Task: estimate the HSE06 result for TiSnO$_4$ (#109).
Answer: formation energy -2.40 eV per atom

Measurements on unstrained AgIn2 (I4/mcm) find a volume of 22.17 Å³/atom (diffraction).
Task: estimate the HISS result for φ-AgIn2 (I4/mcm) (-4.5% biaxial strain in the (110) plane).
Answer: volume 21.5 Å³ per atom

Q: What does r2SCAN give for MgNb2Ti (P4/mmm)?
A: The lowest optical phonon at the zone centre (negative if imaginary) is 89.32 cm⁻¹.

Task: estimate the PBEsol result for Li$_3$AgBr$_4$ (#121).
Answer: elastic constant C33 26.31 GPa, elastic constant C44 8.28 GPa, Poisson's ratio (Hill average) 0.387, longitudinal speed of sound in a polycrystal 2.875 km/s, transverse speed of sound in a polycrystal 1.234 km/s and elastic Debye temperature 141.1 K

Task: estimate the LDA result for Ti2TaS5Se (P3m1) (at 1.5 GPa).
Answer: density of states within about 0.2 eV of the Fermi level 0.348 states/eV per atom

Task: estimate the HSE06 result for KLiSnS2 (C2/m) (at 1 GPa).
Answer: lattice constant a 15.18 Å, lattice constant b 3.947 Å, lattice constant c 8.717 Å, density 2.967 g/cm³, mean distance to the nearest neighbour 2.544 Å and shortest distance from K to its first shell of neighbours 3.122 Å

Q: What does PBEsol give for Ca2ScNbO6 (Fm-3m)?
A: The electron effective mass is 0.56 electron masses.

Q: What does r2SCAN give for KLiHgSe$_2$ (#119)?
A: The hole mass (harmonic mean over directions) is 0.324 m_e.